Calculated properties

Q: What does LDA give for ScY3Mg2 (space group P4/mmm)?
A: The electronic density of states near the Fermi level (within about 0.2 eV) is 1.366 states/eV per atom.

Q: What does PBEsol give for Mo3Ti (space group Immm)?
A: The electronic density of states near the Fermi level (within about 0.2 eV) is 0.644 states/eV per atom, the mean magnitude of the group velocity on the Fermi surface is 5.156 10⁵ m/s, the ħω_p (directional average) is 6.423 eV and the ⟨ρλ⟩ (orientational average) is 7.986 10⁻¹⁶ Ω m².

Q: What does SCAN give for GaCo4Y (space group F-43m)?
A: The electronic density of states near the Fermi level (within about 0.2 eV) is 1.148 states/eV per atom, the spin polarization near the Fermi level is -52.59 % and the maximum site-projected spin moment is 1.727 Bohr magnetons.
When GaCo4Y (alloy, P6/mmm) is measured, the ordered moment is 1 μB (for Co, 293 K, neutron powder diffraction).

Task: estimate the r2SCAN result for cubic ReO3 (space group Pm-3m) (at 6 GPa).
Answer: electronic density of states near the Fermi level (within about 0.2 eV) 0.203 states/eV per atom, mean magnitude of the group velocity on the Fermi surface 9.301 10⁵ m/s, ħω_p (directional average) 5.991 eV and ⟨ρλ⟩ (orientational average) 12.73 10⁻¹⁶ Ω m²
When ReO3 (Pm-3m) is measured, the plasma energy is 5.5 eV (by Drude analysis of optical data, on a bulk sample).

Q: What does LDA give for Sc2HfN3 (space group I4/mmm)?
A: The electronic density of states near the Fermi level (within about 0.2 eV) is 0.178 states/eV per atom.

Task: estimate the WC result for GaTa2C MAX phase (space group P63/mmc) (+2.4% equibiaxial strain in (0001), other strain components zero).
Answer: electronic density of states near the Fermi level (within about 0.2 eV) 0.424 states/eV per atom

Q: What does PBEsol give for BiNa2Cs (space group Pmmn)?
A: The electronic density of states near the Fermi level (within about 0.2 eV) is 0.141 states/eV per atom, the polycrystalline shear modulus in the Voigt-Reuss-Hill approximation is 5.94 GPa, the polycrystalline Young's modulus (Hill) is 15.15 GPa, the Poisson's ratio (Hill) is 0.274, the vL (polycrystal) is 2.176 km/s and the shear sound speed (polycrystalline) is 1.214 km/s.

Q: What does SCAN give for BiAgPb (space group P63mc)?
A: The electronic density of states near the Fermi level (within about 0.2 eV) is 0.259 states/eV per atom.

Task: estimate the optB88-vdW+U result for AgSr4As (space group P2/m).
Answer: electronic density of states near the Fermi level (within about 0.2 eV) 0.656 states/eV per atom

Q: What does HSE06 give for CuSrBaAs2 (space group Cmc21) (+4.5% shear deformation between [001] and [010]) (remark: doubtful: this method may have relaxed the cell to another structure than the given one)?
A: The electronic density of states near the Fermi level (within about 0.2 eV) is 0.503 states/eV per atom, the strain energy per atom is 3.013 meV per atom and the shear stress σs is 0.722 GPa.

Q: What does SG4 give for MoPt2-type Pt2V (-2.25% equibiaxial strain in (010), other strain components zero)?
A: The electronic density of states near the Fermi level (within about 0.2 eV) is 0.623 states/eV per atom, the mean magnitude of the group velocity on the Fermi surface is 5.103 10⁵ m/s, the strain energy per atom is 30.21 meV per atom and the mean in-plane normal stress in the tension-positive convention is -15.84 GPa.

Q: What does PBEsol give for NbNi6Ge (space group P-6m2)?
A: The electronic density of states near the Fermi level (within about 0.2 eV) is 0.449 states/eV per atom, the polycrystalline shear modulus in the Voigt-Reuss-Hill approximation is 78.27 GPa, the polycrystalline Young's modulus (Hill) is 210.4 GPa, the c11 is 356.5 GPa, the c12 is 171.2 GPa and the c13 is 146.0 GPa.

Q: What does HISS give for ScRhNiCd (space group F-43m)?
A: The electronic density of states near the Fermi level (within about 0.2 eV) is 0.454 states/eV per atom and the mean magnitude of the group velocity on the Fermi surface is 4.387 10⁵ m/s.

Task: estimate the r2SCAN+SOC result for Zn2Ir2La (space group I4/mmm).
Answer: electronic density of states near the Fermi level (within about 0.2 eV) 0.453 states/eV per atom

Q: What does LDA give for Al3Pd4 (space group Immm)?
A: The electronic density of states near the Fermi level (within about 0.2 eV) is 0.370 states/eV per atom.

Q: What does PBEsol give for SrAuCuSi2 (space group I-4m2) (+0.8% uniaxial strain along [001])?
A: The electronic density of states near the Fermi level (within about 0.2 eV) is 0.309 states/eV per atom, the strain energy per atom is 0.440 meV per atom and the σ_uniaxial (tensile > 0) is 0.983 GPa.